Computed values

| Compound | Space group | System | lab value | Theory | Remark | Result |
|---|---|---|---|---|---|---|
| HfTa2O6 | I4/mmm | - | - | MACE-MPA-0 (machine-learned potential) | - | elastic stiffness constant C44 20.95 GPa |
| AuSbS2 | #166 | - | - | PET-OMAD-S (machine-learned potential) | - | elastic stiffness constant C44 9.23 GPa; polycrystalline Poisson's ratio ν (Hill average) 0.445; longitudinal sound velocity v_l (polycrystalline) 3.602 km/s; shear sound speed (polycrystalline) 1.134 km/s; Debye temperature from elastic constants 142.1 K |
| InAlO3 | R3c | - | - | SevenNet-l3i5 (machine-learned potential) | - | elastic stiffness constant C44 83.14 GPa; polycrystalline Poisson's ratio ν (Hill average) 0.268; longitudinal sound velocity v_l (polycrystalline) 6.969 km/s; shear sound speed (polycrystalline) 3.924 km/s; Debye temperature from elastic constants 592.5 K |
| Ca3Ag3PSb2 | #174 | on the lattice of Ca3Ag3PAs2 | - | DFT-PBEsol | doubtful | elastic stiffness constant C44 60.93 GPa; polycrystalline Poisson's ratio ν (Hill average) 0.293; longitudinal sound velocity v_l (polycrystalline) 5.026 km/s; shear sound speed (polycrystalline) 2.719 km/s; Debye temperature from elastic constants 332.3 K |
| Li5TiNAs2 | P4/mmm | - | - | MACE-MPA-0 (machine-learned potential) | - | elastic stiffness constant C44 47.21 GPa; polycrystalline Poisson's ratio ν (Hill average) 0.196; longitudinal sound velocity v_l (polycrystalline) 5.454 km/s; shear sound speed (polycrystalline) 3.355 km/s; Debye temperature from elastic constants 457.9 K |
| Ce2RuAlO6 | #123 | - | - | MACE-MPA-0 (machine-learned potential) | - | elastic stiffness constant C44 46.31 GPa; polycrystalline Poisson's ratio ν (Hill average) 0.350; longitudinal sound velocity v_l (polycrystalline) 6.270 km/s; shear sound speed (polycrystalline) 3.012 km/s; Debye temperature from elastic constants 445.7 K |
| CdCo3O4 | #156 | - | - | PET-OMat-S (machine-learned potential) | not the ground state | elastic stiffness constant C44 20.51 GPa; polycrystalline Poisson's ratio ν (Hill average) 0.403; longitudinal sound velocity v_l (polycrystalline) 5.140 km/s; shear sound speed (polycrystalline) 2.071 km/s; Debye temperature from elastic constants 293.9 K |
| Ti | #225 | - | Ti (P63/mmc): longitudinal speed of sound 6.33 km/s (polycrystal, 293 K), transverse speed of sound 3.12 km/s (at room temperature); Ti (hcp, P63/mmc): Poisson's ratio 0.34; Ti (α, A3, P63/mmc): Debye temperature 415 K | DFT-PBEsol | - | elastic stiffness constant C44 58.41 GPa; polycrystalline Poisson's ratio ν (Hill average) 0.353; longitudinal sound velocity v_l (polycrystalline) 5.913 km/s; shear sound speed (polycrystalline) 2.815 km/s; Debye temperature from elastic constants 369.2 K |
| WNbCSi | R3m | - | - | SevenNet-l3i5 (machine-learned potential) | - | elastic stiffness constant C44 86.20 GPa; polycrystalline Poisson's ratio ν (Hill average) 0.343; longitudinal sound velocity v_l (polycrystalline) 5.314 km/s; shear sound speed (polycrystalline) 2.597 km/s; Debye temperature from elastic constants 363.4 K |
| In5Au2Sb7 | #160 | - | - | MACE-MPA-0 (machine-learned potential) | - | elastic stiffness constant C44 3.08 GPa; polycrystalline Poisson's ratio ν (Hill average) 0.405 |
| rhombohedral Sb2Se3 | - | - | - | PET-OMat-S+D3(BJ) (machine-learned potential) | - | elastic stiffness constant C44 24.03 GPa |
| Hf3Ta2Ga3 | #193 | - | - | PET-OMat-S (machine-learned potential) | - | elastic stiffness constant C44 70.54 GPa; polycrystalline Poisson's ratio ν (Hill average) 0.269; longitudinal sound velocity v_l (polycrystalline) 4.438 km/s; shear sound speed (polycrystalline) 2.496 km/s; Debye temperature from elastic constants 311.9 K |
| Cd2ZnTe3 | I-4m2 | - | - | PET-OMat-S+D3(BJ) (machine-learned potential) | - | elastic stiffness constant C44 20.35 GPa; polycrystalline Poisson's ratio ν (Hill average) 0.346; longitudinal sound velocity v_l (polycrystalline) 3.270 km/s; shear sound speed (polycrystalline) 1.587 km/s; Debye temperature from elastic constants 166.5 K |
| simple cubic Ge | Pm-3m | - | Ge (Fd-3m): Poisson's ratio 0.28, longitudinal speed of sound 5400 m/s; Ge (cubic, Fd-3m): transverse speed of sound 3.207 km/s (0 K); Ge (phase not stated): Debye temperature 374 K (low-temperature value) | DFT (LDA) | - | elastic stiffness constant C44 11.16 GPa; polycrystalline Poisson's ratio ν (Hill average) 0.353; longitudinal sound velocity v_l (polycrystalline) 4.212 km/s; shear sound speed (polycrystalline) 2.007 km/s; Debye temperature from elastic constants 251.7 K |
| Pb2ZrHfO6 | #160 | - | - | SevenNet-0 (machine-learned potential) | - | elastic stiffness constant C44 38.37 GPa |
| PdAu3 | #187 | - | - | EAM (force field) | - | elastic stiffness constant C44 25.45 GPa; polycrystalline Poisson's ratio ν (Hill average) 0.411; longitudinal sound velocity v_l (polycrystalline) 3.488 km/s; shear sound speed (polycrystalline) 1.355 km/s; Debye temperature from elastic constants 179.8 K |